| Formula | Space group | experiment | Theory | Remark | top zone-centre optical mode [1/cm] |
|---|---|---|---|---|---|
| tetragonal Hf2CaBaO6 | P42mc, no. 105 | - | DFT (PBEsol) | without LO-TO splitting | 782 |
| tetragonal CuTlS | P4/nmm, no. 129 | - | r2SCAN meta-GGA | without LO-TO splitting | 268 |
| monoclinic Pb2GeS4 | P21/c, no. 14 | - | r2SCAN+rVV10 | without LO-TO splitting | 413 |
| TlAgTiTe3 | P21/m | - | r2SCAN meta-GGA | without LO-TO splitting | 244 |
| CsLiZrS3 | Cmcm | - | r2SCAN meta-GGA | without LO-TO splitting | 498 |
| orthorhombic FLiBe | Fddd, no. 70 | - | r2SCAN+rVV10 | without LO-TO splitting | 898 |
| monoclinic AlNaSiO4 | Cc, no. 9 | - | HSE06 hybrid DFT | without LO-TO splitting | 1075 |
| tetragonal AlNaSiS4 | I-4, no. 82 | - | r2SCAN meta-GGA | without LO-TO splitting | 518 |
| stillwellite-type lead borophosphate | - | - | r2SCAN meta-GGA | without LO-TO splitting | 1172 |
| triclinic ZnLiI6Br | P1, no. 1 | - | r2SCAN meta-GGA | without LO-TO splitting | 225 |
| β-NaFeO2-type lithium indium diselenide | - | - | r2SCAN meta-GGA | without LO-TO splitting | 345 |
| orthorhombic HfCs2O3 | Cmcm, no. 63 | - | r2SCAN meta-GGA | without LO-TO splitting | 703 |
| orthorhombic BiLaO2Te | Cmcm, no. 63 | - | r2SCAN+rVV10 | without LO-TO splitting | 482 |
| monoclinic W2AlGaO8 | Cm, no. 8 | - | r2SCAN meta-GGA | without LO-TO splitting | 882 |
| LiGaTiO4 | Imma | - | r2SCAN meta-GGA | without LO-TO splitting | 773 |
| triclinic NaTe2O6 | P1, no. 1 | - | r2SCAN meta-GGA | without LO-TO splitting | 767 |
| trigonal Sc3SbO6 | P-3, no. 147 | - | r2SCAN+D4 | without LO-TO splitting | 759 |
| CsCdScSe3 | Cmcm | - | r2SCAN+rVV10 | without LO-TO splitting | 248 |
| tetragonal PdNaPS4 | I4/mcm, no. 140 | - | r2SCAN meta-GGA | without LO-TO splitting | 583 |
| hexagonal Pb2CaP2 | P63/mmc, no. 194 | - | r2SCAN+rVV10 | without LO-TO splitting | 315 |
| monoclinic PdBeNaBr5 | Pm, no. 6 | - | r2SCAN+rVV10 | without LO-TO splitting | 556 |
| monoclinic potassium azide | C2/m, no. 12 | KN3 (I4/mcm): highest zone-centre phonon = 2030 cm⁻¹ (powder, IR spectroscopy) | r2SCAN+rVV10 | without LO-TO splitting | 2143 |
| trigonal V2ScK3O8 | P-3m1, no. 164 | - | r2SCAN meta-GGA | without LO-TO splitting | 969 |
| monoclinic BiLaOS2 | - | - | r2SCAN+rVV10 | without LO-TO splitting | 503 |
| monoclinic Bi5CsS8 | C2/m, no. 12 | - | r2SCAN+rVV10 | without LO-TO splitting | 295 |
| monoclinic TiPb3O6 | Cm, no. 8 | - | r2SCAN meta-GGA | without LO-TO splitting | 805 |
| tetragonal ZrPb2S4 | I4/mmm, no. 139 | - | r2SCAN+rVV10 | without LO-TO splitting | 378 |
| rucklidgeite (Bi2PbTe4) | - | - | r2SCAN+rVV10 | without LO-TO splitting | 143 |
| brannerite-type zinc metavanadate | C2/m, no. 12 | highest zone-centre phonon = 914 cm⁻¹ (powder, Raman) | r2SCAN meta-GGA | without LO-TO splitting | 950 |
| hexagonal NaAs4O6I | P6/mmm, no. 191 | - | r2SCAN+rVV10 | without LO-TO splitting | 800 |
| trigonal YLaO2Se | P3m1, no. 156 | - | r2SCAN meta-GGA | without LO-TO splitting | 427 |
| orthorhombic bismuth selenobromide | Pnma, no. 62 | BiSeBr (Pnma): highest zone-centre phonon = 180 cm⁻¹ (film, Raman) | r2SCAN+rVV10 | without LO-TO splitting | 192 |